Calculated properties

HfZrV4N6 (space group C2/m, no. 12) was studied in DFT-PBEsol, where its calculated bandgap energy equals 0.00 eV. clausthalite (lead monoselenide) was studied in GW (G0W0@PBE), where its calculated bandgap energy equals 0.44 eV. Measurements on it find a band gap of 0.26 eV (295 K, optical absorption edge). GdN (space group Fm-3m) (-1% biaxial strain in the (110) plane) was studied in DFT-PBE, where its calculated bandgap energy equals 0.00 eV. Experimentally, GdN (Fm-3m) has a band gap of 0.95 eV (film, 95 nm, optical absorption). Within DFT (r2SCAN), PtPd2NiSi4 (space group Pm) (-2.4% biaxial strain in the (001) plane) is found to have a calculated bandgap energy of 0.00 eV.